crystal & symmetry & system & experiment & functional & remark & formation energy per atom [eV per atom] \\
\hline
In2O3 & Cmcm & - & In2O3 (Ia-3): formation enthalpy = -925.8 kJ/mol (298 K, Kubaschewski thermochemical tables) & DFT-PBEsol & - & -1.52 \\
Sr3Zn4Si2 & C2/m, #12 & - & - & DFT-PBEsol & - & -0.35 \\
Rb2BaIrO4 & P-4m2, #115 & - & - & DFT-r2SCAN & - & -1.72 \\
Y2Ga2Ge2N & I4/mmm, #139 & - & - & DFT (LDA) & doubtful: it includes the strain energy of another functional's geometry & -0.70 \\
LiTaS3 & Pnma, #62 & - & - & DFT-r2SCAN & doubtful: it includes the strain energy of another functional's geometry & -1.09 \\
BaCoRhP2 & I-4m2, #119 & - & - & PET-OMat-S (machine-learned potential) & - & -0.89 \\
Sc5GaN6 & P4/mmm & - & - & WC & doubtful: it includes the strain energy of another functional's geometry & -1.76 \\
Nb2Ge3 & C2/m, #12 & - & - & DFT-PBEsol & - & -0.33 \\
Ta3Co2Cu & P4/mmm, #123 & - & - & DFT-HSE06 & - & 0.22 \\
Hf3TaAl2C2 & P-3m1 & P-3m1 order with 17% unlike pairs & - & DFT (LDA) & doubtful: it includes the strain energy of another functional's geometry & -0.70 \\
Ca2Ir3Si & R-3m, #166 & - & - & DFT-HSE06 & doubtful: it includes the strain energy of another functional's geometry & -0.68 \\
HfZr5O6 & P-62m, #189 & - & - & TM & - & -2.81 \\
YIn3AlN5 & R3m, #160 & - & - & DFT-r2SCAN & - & -0.59 \\
Cu3ZnTe4 & P-43m & - & - & r2SCAN+rVV10 & - & -0.11 \\
Lu2SbO2 & I4/mmm & - & - & DFT-r2SCAN & doubtful: it includes the strain energy of another functional's geometry & -2.92 \\
CdGeMg2O4 & Pmm2 & - & - & r2SCAN+rVV10 & - & -1.74 \\
Ge4P5N3 & R3, #146 & - & - & PET-OMat-S (machine-learned potential) & - & 0.24 \\
LiZrIrSi & F-43m, #216 & - & - & DFT-r2SCAN & - & -0.89 \\
Rb2AuCuSe2 & C2/m & - & - & DFT-r2SCAN & - & -0.86 \\
TaCo2 & Cmcm, #63 & - & - & DFT-PBEsol & - & -0.21 \\
BaGd2S3 & C2/m, #12 & - & - & DFT-r2SCAN & - & -2.31 \\
rock salt cobalt mononitride & - & - & - & RPA@PBEsol & doubtful: it includes the strain energy of another functional's geometry & 0.52 \\
NbMnCoPt & Pmmm & - & - & DFT-PBEsol & - & -0.35 \\
Pt4Te & P-42_1c, #114 & - & - & DFT-HSE06 & doubtful: it includes the strain energy of another functional's geometry & -0.08 \\
SrCa2Pd9 & R-3m, #166 & - & - & DFT-r2SCAN & doubtful: it includes the strain energy of another functional's geometry & -0.58 \\
LaO2 & P4_2/mnm, #136 & - & - & WC & doubtful: a missing or small moment may come from starting with too little spin, or none & -2.61 \\
Ti2TaS6 & C2/m, #12 & - & - & SevenNet-l3i5 (machine-learned potential) & doubtful: it includes the strain energy of another functional's geometry & -1.21 \\
HfSiGe2O8 & P-1, #2 & P-1 configuration, 50% heteroatomic pairs & - & mBEEF & doubtful: it includes the strain energy of another functional's geometry & -2.50 \\
Y2OsNiGe4 & Amm2, #38 & - & - & vdW-DF2 & - & -0.40 \\
Pt3Rh2CuAl6 & Cmmm, #65 & - & - & PET-OMat-S (machine-learned potential) & - & -0.88 \\
C9H7P3 & P-1, #2 & - & - & rVV10 & - & 0.20 \\
HfPtCuIn & P4_222, #93 & - & - & mBEEF & doubtful: it includes the strain energy of another functional's geometry & -0.52 \\